First-principles data

PET-MAD-S 1.6+D3(BJ) (machine-learned potential) predicts that NaLi2BiBr6 (R-3) (+2.25% biaxial strain in the (0001) plane) has a V/N of 29 Å3/atom. r2SCAN meta-GGA predicts that InLaO3 (No. 194) (-2.4% (0001) biaxial strain) has a V/N of 15 Å3/atom. As measured, unstrained InLaO3 (Pnma) has a volume of 13.97 Å³/atom (295 K, diffraction). DFT (PBEsol) predicts that GaNiPdSc (No. 216) has a V/N of 15 Å3/atom. LAK predicts that CuMgY2 (No. 123) has a V/N of 25 Å3/atom. HSE06+D3(BJ) predicts that NbS2Se2Sn (No. 164) (+2.4% (0001) biaxial strain) has a V/N of 22 Å3/atom. HSE06 hybrid DFT predicts that Ca2GaNiPt (No. 44) (at 6 GPa) has a V/N of 19 Å3/atom. r2SCAN meta-GGA predicts that Cd3Hg2S5 (No. 119) has a V/N of 26 Å3/atom. HISS predicts that AlB4N4P (No. 160) has a V/N of 8 Å3/atom. vdW-DF3-opt2 predicts that AgAuY (No. 63) has a V/N of 21 Å3/atom. SG4 predicts that AgVZr (No. 129) (at 2.5 GPa) has a V/N of 17 Å3/atom. DFT-LDA gives AgCaGaZn (No. 216) a V/N of 18 Å3/atom. DFT (PBEsol) gives AgAlTe2 (Pmn21) (-1.6% biaxial strain in the (100) plane) a V/N of 30 Å3/atom. Measurements on unstrained AgAlTe2 (I-42d) find a volume of 29.31 Å³/atom (diffraction). DFT (PBEsol) predicts that Ir5W (No. 65) has a V/N of 14 Å3/atom. r2SCAN+D3(BJ) predicts that MoO10V2W (No. 81) (remark: not the ground state) has a V/N of 13 Å3/atom. DFT-LDA gives BS3Sc (No. 12) a V/N of 16 Å3/atom. r2SCAN meta-GGA predicts that InSbSn (No. 216) has a V/N of 31 Å3/atom. r2SCAN+D3(BJ) predicts that NaCdBi (F-43m) has a V/N of 29 Å3/atom. AM05 gives CdNaP (No. 216) a V/N of 21 Å3/atom. r2SCAN+rVV10 gives HfN2Ti (No. 141) a V/N of 11 Å3/atom. SevenNet-0+D3(BJ) (machine-learned potential) gives CaIn2O4 (No. 11) a V/N of 14 Å3/atom. r2SCAN meta-GGA gives CdHfO3 (No. 148) a V/N of 13 Å3/atom. r2SCAN meta-GGA gives CoCu2In2 (No. 156) (at 4 GPa) (remark: doubtful) a V/N of 16 Å3/atom. WC predicts that Sb3Se2 (No. 166) has a V/N of 28 Å3/atom. DFT (PBEsol) gives Al3AsGaN2P (No. 6) a V/N of 15 Å3/atom.